First-principles data

crystal & symmetry & system & method & atomic volume [Å^3/atom] & lab value \\
\hline
YSeS & Pmmm, No. 47 & 1 + 1 superlattice & r2SCAN & 24 & - \\
niobium nitride NbN & P-62m, No. 189 & - & PBEsol & 11 & NbN (Fm-3m): volume = 10.50 Å³/atom (diffraction) \\